Relaxed structures from a DFT study of Au on C's site in Si2CN4 (Aea2)

They can include metastable forms and reference structures, such as a clean host or a free molecule. Learned potentials proposed many of the starting structures, and made any amorphous part.

A periodic cell (AuC11N48Si24, charge -1, atomic moments summing to 1.5 μB), relaxed in r2SCAN with forces of up to 0.18 eV/Å left:
84
Lattice="10.9346 0 0 5.4673 -6.963 -7.2743 5.4673 6.963 -7.2743" pbc="T T T"
C 16.387 -0.009 -14.351
Au 10.924 0.004 -13.615
N 18.978 -1.291 -11.834
N 13.87 -1.127 -11.765
C 18.967 -0.083 -11.838
C 13.805 0.081 -11.835
N 18.921 1.125 -11.751
N 13.777 1.288 -11.817
Si 10.454 -2.823 -9.771
Si 11.382 2.82 -9.774
Si 13.15 -4.185 -9.733
Si 7.724 -4.083 -9.729
Si 15.878 -2.83 -9.695
Si 16.89 2.822 -9.692
Si 14.112 4.081 -9.731
Si 8.684 4.181 -9.731
N 10.962 -1.21 -9.626
C 10.922 -0.002 -9.647
N 10.881 1.205 -9.627
N 16.198 -1.195 -9.376
C 16.383 -0.002 -9.407
N 16.569 1.19 -9.361
N 11.642 -3.811 -8.969
N 14.37 -3.243 -8.958
N 8.94 -3.078 -8.99
N 12.895 3.079 -8.992
N 7.464 3.24 -8.959
N 10.192 3.8 -8.969
N 17.129 -3.763 -8.938
N 15.641 3.761 -8.94
Si 11.464 -4.175 -7.29
Si 14.17 -2.925 -7.283
Si 8.916 -2.582 -7.341
N 8.95 -0.899 -7.285
N 12.917 0.898 -7.302
Si 12.925 2.581 -7.345
Si 7.661 2.917 -7.284
Si 10.372 4.159 -7.29
Si 6.159 -3.864 -7.224
Si 15.678 3.871 -7.226
C 13.316 -0.224 -7.147
C 8.526 0.217 -7.145
N 10.957 -5.767 -7.047
N 8.149 1.344 -6.956
N 10.882 5.75 -7.05
N 13.665 -1.358 -6.944
N 13.007 -3.963 -6.537
N 7.597 -3.235 -6.531
N 10.333 -3.132 -6.529
N 15.7 -3.112 -6.547
N 6.133 3.113 -6.547
N 11.504 3.114 -6.53
N 14.238 3.246 -6.533
N 8.83 3.947 -6.537
N 6.37 -5.275 -6.27
N 15.476 5.284 -6.275
Si 7.579 -4.174 -5.026
Si 14.251 4.171 -5.024
Si 4.874 -2.797 -4.858
Si 6.023 2.801 -4.858
Si 13.099 -4.227 -4.832
Si 10.358 -2.828 -4.826
Si 11.478 2.814 -4.825
Si 8.739 4.22 -4.836
N 5.13 -1.157 -4.568
C 5.448 0.003 -4.595
C 10.923 -0.008 -4.553
N 5.764 1.164 -4.556
N 10.761 -1.204 -4.522
N 11.084 1.189 -4.516
N 11.581 -3.821 -4.099
N 6.134 -3.7 -4.127
N 3.369 -3.212 -4.119
N 8.829 -3.172 -4.127
N 7.527 3.216 -4.119
N 13.007 3.167 -4.126
N 4.764 3.705 -4.127
N 10.253 3.805 -4.1
N 8.049 1.14 -2.256
N 2.858 -1.143 -2.239
C 8.138 -0.064 -2.208
C 2.767 0.062 -2.202
N 8.22 -1.264 -2.103
N 2.683 1.263 -2.105

A periodic cell (AuC11N48Si24, charge -1, atomic moments summing to 1.5 μB), relaxed in r2SCAN with forces of up to 0.12 eV/Å left:
84
Lattice="10.9346 0 0 5.4673 -6.963 -7.2743 5.4673 6.963 -7.2743" pbc="T T T"
C 16.4 0.021 -14.331
Au 10.965 -0.072 -14.054
N 19.295 -1.246 -11.887
C 19.133 -0.05 -11.931
C 13.645 0.069 -11.903
N 18.948 1.139 -11.907
N 13.464 1.262 -11.919
N 13.84 -1.121 -11.818
Si 13.156 -4.187 -9.708
Si 7.657 -4.116 -9.68
Si 10.436 -2.816 -9.747
Si 15.836 -2.803 -9.712
Si 16.98 2.734 -9.748
Si 11.426 2.877 -9.744
Si 14.224 4.086 -9.703
Si 8.691 4.162 -9.713
C 10.932 0.026 -9.589
N 11.06 1.227 -9.58
N 10.806 -1.175 -9.545
C 16.448 -0.046 -9.5
N 16.905 1.063 -9.547
N 16.001 -1.158 -9.395
N 11.643 -3.781 -8.964
N 8.922 -3.159 -8.981
N 7.504 3.186 -8.956
N 12.928 3.211 -8.965
N 15.653 3.48 -8.97
N 10.206 3.807 -8.952
N 17.102 -3.66 -8.936
N 14.359 -3.228 -8.95
Si 11.493 -4.132 -7.288
Si 8.791 -2.762 -7.309
Si 14.144 -2.734 -7.314
Si 7.695 2.801 -7.282
Si 13.093 2.832 -7.296
Si 15.953 3.843 -7.299
Si 10.364 4.17 -7.278
Si 5.935 -3.866 -7.222
N 13.42 -1.205 -7.233
C 13.437 -0.002 -7.16
N 6.01 5.167 -7.221
N 8.495 -1.126 -7.072
C 8.444 0.075 -7.138
N 8.435 1.278 -7.15
N 11.091 -5.748 -7.011
N 13.416 1.196 -7.037
N 10.775 5.79 -7.043
N 15.698 -2.722 -6.566
N 14.379 3.703 -6.55
N 5.325 -5.22 -6.496
N 13.02 -3.805 -6.547
N 7.516 -3.614 -6.548
N 10.283 -3.159 -6.54
N 6.134 2.713 -6.518
N 11.594 3.211 -6.524
N 8.844 3.857 -6.522
Si 13.151 -4.191 -4.883
Si 7.63 -4.064 -4.897
Si 10.42 -2.82 -4.857
Si 14.227 4.097 -4.884
Si 4.873 -2.713 -4.844
Si 6.042 2.718 -4.81
Si 11.456 2.833 -4.848
Si 8.718 4.213 -4.849
N 10.831 -1.196 -4.586
C 10.937 0.006 -4.614
N 11.043 1.209 -4.587
N 5.075 -1.117 -4.343
C 5.426 0.029 -4.313
N 5.764 1.178 -4.181
N 11.629 -3.821 -4.138
N 6.155 -3.623 -4.111
N 3.398 -3.217 -4.107
N 8.892 -3.155 -4.123
N 7.543 3.198 -4.103
N 12.989 3.151 -4.105
N 4.808 3.741 -4.141
N 10.248 3.83 -4.118
N 2.85 -1.165 -2.252
C 2.67 0.023 -2.181
C 8.3 -0.039 -2.171
N 8.057 1.143 -2.181
N 8.548 -1.22 -2.114
N 2.5 1.216 -2.074

A periodic cell (AuC23N96Si48, charge -2, atomic moments summing to 0.8 μB), relaxed in r2SCAN:
168
Lattice="0 -13.9259 0 0 0 -14.5487 10.9346 -6.963 -7.2743" pbc="T T T"
N 10.235 -17.079 -21.093
N 9.967 -8.626 -20.817
Si 8.871 -9.686 -19.621
Si 7.641 -18.14 -19.374
Si 10.361 -16.735 -19.405
C 10.932 -13.925 -19.162
N 10.588 -15.079 -19.132
C 8.042 -7.027 -19.065
N 8.106 -8.229 -19.032
N 7.921 -5.822 -18.994
N 8.852 -17.145 -18.656
N 7.556 -10.72 -18.725
N 10.249 -10.234 -18.643
Si 7.709 -11.08 -17.076
Si 5.004 -9.744 -17.053
Si 8.704 -16.748 -16.988
Si 10.412 -9.797 -17.015
Si 5.961 -4.121 -16.971
N 5.494 -8.133 -16.866
C 8.2 -13.921 -16.788
N 8.08 -12.722 -16.78
N 10.782 -8.159 -16.771
C 10.932 -6.962 -16.807
C 5.509 -6.932 -16.802
N 8.316 -15.124 -16.728
N 5.52 -5.727 -16.68
N 6.19 -10.738 -16.284
N 3.474 -10.008 -16.288
N 7.483 -17.711 -16.227
N 10.215 -17.116 -16.229
N 8.912 -10.149 -16.242
N 4.766 -3.121 -16.223
Si 7.647 -18.082 -14.558
Si 10.376 -16.751 -14.56
Si 6.033 -11.085 -14.608
Si 8.756 -9.796 -14.578
Si 3.418 -9.531 -14.622
N 3.528 -7.842 -14.577
Si 4.949 -16.699 -14.543
Si 0.711 -10.891 -14.491
Si 2.216 -4.035 -14.546
C 3.076 -6.738 -14.429
N 5.44 -15.109 -14.28
N 10.738 -15.117 -14.293
C 5.535 -13.907 -14.339
C 10.933 -13.926 -14.325
N 5.651 -12.711 -14.337
N 8.383 -8.167 -14.294
C 8.203 -6.976 -14.333
N 8.027 -5.783 -14.307
N 2.675 -5.62 -14.237
N 4.847 -10.111 -13.855
N 6.13 -17.732 -13.806
N 8.868 -17.12 -13.797
N 7.549 -10.772 -13.837
N 2.094 -10.13 -13.8
N 10.266 -10.142 -13.805
N 0.695 -3.81 -13.818
N 3.416 -3.034 -13.798
N 1.001 -12.258 -13.558
Au 0.007 -13.92 -13.498
Si 2.055 -11.208 -12.353
Si 7.657 -11.126 -12.16
Si 4.883 -9.822 -12.158
Si 8.724 -16.773 -12.118
Si 10.387 -9.787 -12.124
Si 0.57 -4.153 -12.129
Si 5.991 -4.183 -12.131
Si 3.292 -2.748 -12.099
C 8.183 -13.955 -11.899
N 8.024 -12.76 -11.892
N 5.305 -8.194 -11.854
N 10.726 -8.151 -11.852
C 5.462 -7.003 -11.895
C 10.933 -6.963 -11.881
N 0.341 -5.807 -11.854
N 5.629 -5.805 -11.873
N 8.344 -15.149 -11.847
C 2.887 -13.86 -11.773
N 3.02 -15.066 -11.72
N 2.808 -12.66 -11.724
N 3.376 -10.173 -11.452
N 7.516 -17.761 -11.381
N 10.245 -17.117 -11.369
N 6.137 -10.774 -11.438
N 0.68 -10.653 -11.369
N 8.877 -10.177 -11.384
N 2.078 -3.741 -11.381
N 4.803 -3.197 -11.372
Si 5.926 -11.148 -9.78
Si 3.222 -9.812 -9.804
Si 7.673 -18.139 -9.707
Si 4.971 -16.771 -9.697
Si 10.399 -16.765 -9.686
Si 0.518 -11.091 -9.742
Si 8.676 -9.86 -9.697
Si 2.226 -4.141 -9.714
N 5.442 -12.76 -9.589
C 5.426 -13.961 -9.526
C 10.932 -13.925 -9.456
N 0.147 -12.728 -9.495
N 2.856 -8.167 -9.508
C 2.732 -6.969 -9.517
C 8.143 -7.047 -9.468
N 2.613 -5.766 -9.458
N 8.042 -5.844 -9.461
N 5.414 -15.166 -9.405
N 10.714 -15.113 -9.431
N 8.229 -8.248 -9.427
N 8.89 -17.176 -8.956
N 7.456 -10.878 -9.016
N 2.017 -10.738 -8.967
N 4.74 -10.155 -9.01
N 0.716 -3.772 -8.955
N 3.448 -3.179 -8.952
N 6.164 -17.773 -8.948
N 10.212 -10.154 -8.949
Si 7.51 -11.353 -7.351
Si 8.715 -16.856 -7.27
N 7.426 -13.041 -7.304
Si 2.173 -11.094 -7.304
Si 4.896 -9.807 -7.335
Si 5.982 -4.193 -7.269
Si 0.554 -4.138 -7.286
Si 3.284 -2.808 -7.284
C 7.863 -14.15 -7.151
Si 10.227 -9.994 -7.22
C 2.729 -13.914 -7.059
N 5.282 -8.183 -7.065
C 5.397 -6.986 -7.065
N 8.248 -15.272 -6.955
N 2.908 -15.107 -7.031
N 2.547 -12.723 -7.023
N 0.193 -5.773 -7.02
N 5.492 -5.784 -7.005
N 6.081 -10.783 -6.58
N 3.381 -10.119 -6.562
N 7.515 -17.858 -6.524
N 0.664 -10.748 -6.529
N 8.829 -10.728 -6.534
N 2.062 -3.769 -6.524
N 4.801 -3.161 -6.532
Si 4.94 -16.71 -4.856
Si 6.047 -11.071 -4.883
Si 3.275 -9.764 -4.885
Si 0.544 -11.101 -4.848
Si 2.207 -4.116 -4.844
N 5.305 -15.089 -4.598
C 5.472 -13.891 -4.62
N 0.205 -12.738 -4.577
N 5.631 -12.7 -4.578
N 2.912 -8.128 -4.618
C 2.75 -6.935 -4.626
N 2.586 -5.74 -4.574
N 4.794 -10.12 -4.163
N 6.128 -17.697 -4.098
N 2.054 -10.71 -4.109
N 0.685 -3.772 -4.096
N 3.415 -3.129 -4.107
Si 2.254 -11.027 -2.421
Si 0.532 -4.123 -2.414
Si 3.259 -2.748 -2.433
N 2.895 -15.043 -2.189
C 2.792 -13.84 -2.197
N 2.704 -12.639 -2.159
N 0.214 -5.773 -2.155
N 0.719 -10.732 -1.673
N 2.039 -3.709 -1.682

A periodic cell (AuC11N48Si24, charge -2, atomic moments summing to 0.8 μB), relaxed in r2SCAN with forces of up to 0.22 eV/Å left:
84
Lattice="10.9346 0 0 5.4673 -6.963 -7.2743 5.4673 6.963 -7.2743" pbc="T T T"
C 16.451 -0.039 -14.334
Au 21.029 0.241 -13.943
N 13.899 -1.145 -12.027
C 13.671 0.034 -11.94
N 13.442 1.212 -11.806
C 19.075 -0.032 -11.59
N 19.182 -1.232 -11.534
N 18.918 1.176 -11.532
Si 7.754 -4.019 -9.76
Si 15.924 -2.709 -9.757
Si 11.483 2.814 -9.756
Si 13.247 -4.152 -9.723
Si 10.521 -2.836 -9.714
N 10.948 1.209 -9.651
Si 16.968 2.917 -9.66
Si 14.197 4.104 -9.665
Si 8.788 4.225 -9.703
N 16.046 -1.027 -9.579
C 10.943 0.003 -9.571
C 16.329 0.135 -9.473
N 10.915 -1.197 -9.446
N 16.572 1.309 -9.315
N 17.251 -3.467 -8.965
N 14.478 -3.232 -8.986
N 13.017 3.032 -8.978
N 7.571 3.251 -8.962
N 10.306 3.811 -8.969
N 11.745 -3.796 -8.932
N 9.028 -3.189 -8.938
N 15.745 3.887 -8.915
Si 11.563 -4.186 -7.257
Si 6.028 -3.792 -7.289
Si 8.847 -2.833 -7.279
N 13.031 0.78 -7.325
Si 13.108 2.459 -7.316
Si 7.749 2.833 -7.308
Si 10.505 4.102 -7.288
N 15.632 -4.856 -7.163
Si 14.42 -3.158 -7.228
C 13.38 -0.387 -7.209
Si 15.745 3.943 -7.175
N 11.019 -5.794 -7.084
N 13.627 -1.552 -7.08
C 8.312 -0.004 -7.094
N 8.17 1.192 -7.135
N 8.451 -1.203 -7
N 10.927 5.72 -6.981
N 11.657 3.071 -6.554
N 8.972 3.784 -6.557
N 13.078 -4.01 -6.463
N 7.596 -3.796 -6.547
N 10.352 -3.183 -6.506
N 5.009 -2.6 -6.485
N 14.417 3.089 -6.474
N 6.262 3.176 -6.546
N 15.34 5.304 -6.271
Si 14.395 4.282 -5.064
Si 7.696 -4.112 -4.856
Si 6.102 2.855 -4.864
Si 8.821 4.177 -4.896
Si 13.193 -4.202 -4.764
Si 10.455 -2.787 -4.832
Si 4.99 -2.621 -4.785
Si 11.588 2.855 -4.848
N 10.754 -1.141 -4.597
C 10.96 0.051 -4.576
N 5.856 1.194 -4.649
N 11.143 1.239 -4.488
C 5.548 0.06 -4.415
N 13.094 3.23 -4.152
N 10.345 3.864 -4.155
N 6.202 -3.676 -4.127
N 11.673 -3.722 -4.064
N 8.94 -3.187 -4.088
N 3.47 -3.135 -4.108
N 5.259 -1.08 -4.121
N 7.62 3.224 -4.113
N 4.867 3.735 -4.081
N 8.072 1.146 -2.279
N 8.207 -1.261 -2.173
C 8.157 -0.055 -2.242
C 2.717 0.081 -2.174
N 2.486 1.265 -2.152
N 2.926 -1.114 -2.13

A periodic cell (AuC11N48Si24, atomic moments summing to 0.8 μB), relaxed in r2SCAN with forces of up to 0.24 eV/Å left:
84
Lattice="10.9346 0 0 5.4673 -6.963 -7.2743 5.4673 6.963 -7.2743" pbc="T T T"
C 16.419 0.003 -14.32
Au 11.001 -0.083 -14.022
N 13.486 1.205 -11.994
N 19.283 -1.215 -11.911
C 13.67 0.016 -11.914
C 19.156 -0.014 -11.916
N 19.031 1.184 -11.864
N 13.855 -1.171 -11.776
Si 13.159 -4.19 -9.698
Si 7.667 -4.111 -9.696
Si 10.439 -2.819 -9.729
Si 15.833 -2.789 -9.737
Si 16.992 2.745 -9.743
Si 11.441 2.838 -9.73
Si 14.223 4.095 -9.709
Si 8.713 4.177 -9.699
N 10.789 -1.188 -9.475
C 10.95 0.006 -9.511
C 16.43 -0.027 -9.496
N 16.867 1.092 -9.487
N 11.113 1.2 -9.488
N 16 -1.147 -9.438
N 11.646 -3.791 -8.959
N 17.119 -3.614 -8.957
N 8.928 -3.181 -8.972
N 7.517 3.195 -8.954
N 12.944 3.211 -8.969
N 15.676 3.533 -8.974
N 10.227 3.793 -8.956
N 14.373 -3.233 -8.943
Si 11.499 -4.151 -7.282
Si 5.963 -3.792 -7.271
Si 8.787 -2.794 -7.301
Si 14.146 -2.739 -7.306
Si 7.716 2.777 -7.29
Si 13.105 2.832 -7.299
Si 15.927 3.819 -7.303
Si 10.384 4.156 -7.28
N 13.487 -1.193 -7.198
C 13.506 0.011 -7.151
N 5.991 5.169 -7.157
C 8.382 0.027 -7.12
N 8.375 1.23 -7.141
N 13.502 1.212 -7.052
N 11.118 -5.767 -7.002
N 8.417 -1.175 -7.043
N 10.788 5.773 -7.027
N 5.26 -5.264 -6.814
N 13.024 -3.803 -6.538
N 7.508 -3.673 -6.543
N 10.279 -3.182 -6.537
N 15.705 -2.776 -6.531
N 6.153 2.785 -6.508
N 11.606 3.187 -6.531
N 14.378 3.728 -6.55
N 8.858 3.829 -6.528
Si 13.162 -4.162 -4.868
Si 7.648 -4.116 -4.885
Si 10.417 -2.832 -4.857
Si 11.477 2.812 -4.857
Si 14.225 4.125 -4.88
Si 8.727 4.168 -4.852
Si 4.911 -2.725 -4.811
Si 6.027 2.74 -4.796
N 10.803 -1.21 -4.58
C 10.952 -0.013 -4.615
N 11.101 1.184 -4.591
N 5.299 -1.177 -4.297
C 5.465 0.012 -4.326
N 5.63 1.201 -4.251
N 6.131 -3.761 -4.137
N 11.632 -3.822 -4.131
N 3.403 -3.157 -4.105
N 8.888 -3.183 -4.121
N 7.543 3.164 -4.098
N 13.001 3.163 -4.112
N 4.814 3.792 -4.138
N 10.254 3.79 -4.125
N 2.896 -1.152 -2.188
C 2.675 0.031 -2.167
C 8.299 -0.041 -2.176
N 8.036 1.135 -2.182
N 8.577 -1.215 -2.112
N 2.445 1.214 -2.086

A periodic cell (AuC23N96Si48, atomic moments summing to 0.8 μB), relaxed in r2SCAN with forces of up to 0.12 eV/Å left:
168
Lattice="0 -13.9259 0 0 0 -14.5487 10.9346 -6.963 -7.2743" pbc="T T T"
N 10.781 -19.207 -21.287
N 10.201 -16.707 -21.066
Si 7.65 -18.104 -19.374
Si 8.764 -9.805 -19.436
Si 10.341 -16.644 -19.344
N 8.391 -8.173 -19.237
C 8.19 -6.986 -19.175
N 7.988 -5.803 -19.058
C 10.92 -13.905 -18.866
N 10.666 -15.08 -18.829
N 7.521 -10.74 -18.669
N 10.273 -10.149 -18.677
N 8.848 -17.114 -18.631
Si 8.69 -16.757 -16.952
Si 7.683 -11.114 -16.995
Si 4.941 -9.789 -16.99
Si 10.415 -9.778 -16.995
Si 5.967 -4.151 -16.965
C 10.928 -20.878 -16.781
N 8.274 -15.144 -16.662
C 8.161 -13.944 -16.731
N 8.046 -12.743 -16.741
N 5.304 -8.165 -16.724
N 10.755 -8.145 -16.735
C 5.441 -6.966 -16.74
N 5.576 -5.771 -16.693
N 7.487 -17.746 -16.216
N 10.213 -17.115 -16.219
N 6.167 -10.749 -16.243
N 3.435 -10.162 -16.232
N 8.904 -10.156 -16.241
N 4.772 -3.157 -16.214
Si 6.01 -11.113 -14.567
Si 8.745 -9.805 -14.562
Si 3.304 -9.748 -14.568
Si 2.263 -4.164 -14.551
Si 7.64 -18.103 -14.544
Si 10.374 -16.755 -14.544
Si 4.929 -16.733 -14.535
Si 0.476 -10.752 -14.516
N 0.516 -1.802 -14.512
C 2.925 -6.918 -14.39
N 2.914 -5.715 -14.389
N 5.346 -15.122 -14.256
N 10.729 -15.125 -14.271
C 5.477 -13.927 -14.316
C 10.931 -13.936 -14.321
N 5.613 -12.729 -14.314
N 8.368 -8.184 -14.289
N 2.962 -8.12 -14.337
C 8.182 -6.993 -14.308
N 7.996 -5.803 -14.266
Au 0.105 -0.103 -14.021
N 6.129 -17.732 -13.793
N 8.863 -17.139 -13.799
N 7.524 -10.775 -13.812
N 2.024 -10.604 -13.795
N 10.255 -10.165 -13.808
N 4.795 -10.145 -13.807
N 0.699 -4.158 -13.773
N 3.4 -3.113 -13.785
Si 8.691 -16.785 -12.127
Si 2.167 -11.05 -12.141
Si 7.669 -11.139 -12.135
Si 4.938 -9.794 -12.128
Si 10.415 -9.814 -12.132
Si 0.573 -4.21 -12.06
Si 5.974 -4.165 -12.118
Si 3.281 -2.763 -12.108
N 8.273 -15.166 -11.877
C 8.16 -13.966 -11.895
C 2.75 -13.871 -11.895
N 8.045 -12.764 -11.855
N 2.545 -12.683 -11.935
N 10.802 -8.192 -11.855
C 5.449 -6.979 -11.879
N 5.559 -5.78 -11.851
N 2.954 -15.056 -11.803
N 5.341 -8.18 -11.845
N 0.239 -5.768 -11.525
N 7.5 -17.777 -11.366
N 10.215 -17.128 -11.383
N 6.146 -10.78 -11.389
N 0.653 -10.686 -11.395
N 8.89 -10.168 -11.391
N 3.414 -10.125 -11.381
N 2.075 -3.744 -11.365
N 4.793 -3.161 -11.367
Si 7.653 -18.161 -9.691
Si 4.962 -16.752 -9.688
Si 10.316 -16.729 -9.721
Si 0.506 -11.086 -9.721
Si 5.971 -11.117 -9.71
Si 8.761 -9.867 -9.703
Si 3.245 -9.76 -9.708
Si 2.231 -4.116 -9.691
N 10.45 -15.069 -9.463
C 5.489 -13.94 -9.453
N 0.168 -12.723 -9.497
C 2.767 -6.93 -9.457
N 7.986 -5.877 -9.458
N 5.376 -15.139 -9.412
N 5.608 -12.74 -9.429
N 8.588 -8.214 -9.368
N 2.89 -8.13 -9.447
C 8.279 -7.048 -9.442
N 2.654 -5.73 -9.408
N 2.017 -10.717 -8.962
N 7.475 -10.739 -8.962
N 10.206 -10.462 -8.978
N 4.754 -10.145 -8.959
N 0.706 -3.766 -8.958
N 6.145 -17.769 -8.937
N 8.863 -17.196 -8.924
N 3.438 -3.139 -8.945
Si 8.639 -16.694 -7.284
Si 2.174 -11.097 -7.289
Si 7.642 -11.118 -7.293
Si 10.461 -10.128 -7.316
Si 4.91 -9.79 -7.282
Si 5.997 -4.168 -7.251
Si 0.548 -4.15 -7.29
Si 3.283 -2.798 -7.272
N 7.972 -15.145 -7.192
C 8.008 -13.942 -7.137
N 2.926 -15.101 -6.979
C 2.736 -13.912 -7.041
N 2.546 -12.723 -7.042
N 8.021 -12.741 -7.032
N 5.28 -8.166 -7.029
C 5.449 -6.973 -7.019
N 0.198 -5.784 -7.039
N 5.617 -5.782 -6.945
N 8.918 -10.22 -6.552
N 7.525 -17.758 -6.504
N 0.667 -10.75 -6.52
N 6.141 -10.743 -6.534
N 3.398 -10.144 -6.525
N 2.06 -3.773 -6.543
N 4.793 -3.172 -6.518
Si 5.998 -11.101 -4.857
Si 2.235 -4.148 -4.876
Si 4.941 -16.737 -4.842
Si 0.513 -11.129 -4.848
Si 3.241 -9.793 -4.845
N 2.673 -5.767 -4.661
N 5.343 -15.118 -4.58
C 5.481 -13.921 -4.613
N 0.141 -12.758 -4.587
N 5.622 -12.723 -4.586
N 2.853 -8.171 -4.554
C 2.762 -6.969 -4.636
C 0.004 -0.03 -4.612
N 6.133 -17.728 -4.092
N 2.027 -10.768 -4.086
N 4.771 -10.139 -4.115
N 0.706 -3.835 -4.13
N 3.417 -3.155 -4.103
Si 0.612 -4.251 -2.471
Si 2.162 -11.084 -2.395
Si 3.262 -2.785 -2.425
N 2.942 -15.067 -2.208
C 2.667 -13.896 -2.161
C 0.016 -7.012 -2.241
N 0.522 -5.919 -2.237
N 2.388 -12.724 -2.058
N 0.681 -10.569 -1.658
N 2.061 -3.768 -1.675

A periodic cell (AuC11N48Si24, atomic moments summing to 0.8 μB), relaxed in r2SCAN with forces of up to 0.40 eV/Å left:
84
Lattice="10.9346 0 0 5.4673 -6.963 -7.2743 5.4673 6.963 -7.2743" pbc="T T T"
C 16.41 -0.016 -14.332
Au 10.832 0.087 -14.051
N 19.306 -1.267 -11.961
N 13.492 1.239 -11.979
N 13.79 -1.151 -11.869
C 19.152 -0.071 -11.919
C 13.644 0.043 -11.948
N 19.004 1.124 -11.828
Si 10.462 -2.851 -9.752
Si 15.81 -2.716 -9.75
Si 13.181 -4.188 -9.712
Si 7.661 -4.083 -9.697
Si 11.428 2.824 -9.749
Si 16.998 2.769 -9.723
Si 14.211 4.093 -9.688
Si 8.718 4.203 -9.711
N 10.84 -1.213 -9.565
C 10.943 -0.011 -9.577
N 15.86 -1.048 -9.502
C 16.385 0.034 -9.482
N 11.044 1.191 -9.541
N 16.901 1.118 -9.399
N 11.666 -3.808 -8.964
N 17.16 -3.446 -8.986
N 8.959 -3.198 -8.978
N 14.367 -3.21 -8.954
N 12.937 3.167 -8.979
N 15.693 3.58 -8.95
N 10.229 3.799 -8.968
N 7.508 3.265 -8.937
Si 11.499 -4.176 -7.29
Si 5.975 -3.752 -7.318
Si 8.812 -2.799 -7.309
Si 14.149 -2.809 -7.292
Si 7.739 2.767 -7.306
Si 13.059 2.755 -7.313
Si 15.893 3.75 -7.258
Si 10.388 4.149 -7.289
N 15.991 -5.15 -7.247
C 8.446 0.035 -7.16
N 8.431 1.239 -7.193
N 13.462 -1.281 -7.1
N 8.503 -1.163 -7.078
C 13.435 -0.079 -7.132
N 13.367 1.121 -7.11
N 11.041 -5.779 -7.041
N 10.841 5.748 -7.013
N 5.536 5.26 -6.77
N 7.512 -3.644 -6.552
N 13.031 -3.89 -6.535
N 10.297 -3.189 -6.53
N 15.71 -2.785 -6.517
N 6.182 2.76 -6.537
N 11.58 3.154 -6.534
N 14.352 3.579 -6.53
N 8.853 3.847 -6.546
Si 13.155 -4.216 -4.855
Si 7.652 -4.086 -4.893
Si 10.427 -2.832 -4.85
Si 14.221 4.056 -4.883
Si 8.722 4.195 -4.873
Si 4.893 -2.738 -4.807
Si 6.067 2.715 -4.819
Si 11.443 2.811 -4.85
N 10.838 -1.214 -4.559
C 10.929 -0.009 -4.591
N 11.018 1.196 -4.561
N 5.186 -1.176 -4.276
C 5.483 -0.014 -4.335
N 5.78 1.149 -4.292
N 11.626 -3.845 -4.122
N 6.134 -3.744 -4.146
N 3.392 -3.196 -4.104
N 8.892 -3.162 -4.109
N 12.983 3.127 -4.117
N 7.557 3.185 -4.107
N 4.812 3.706 -4.147
N 10.253 3.845 -4.139
N 2.896 -1.119 -2.202
C 8.288 -0.044 -2.169
C 2.632 0.057 -2.155
N 8.085 1.142 -2.21
N 8.5 -1.232 -2.07
N 2.348 1.23 -2.048
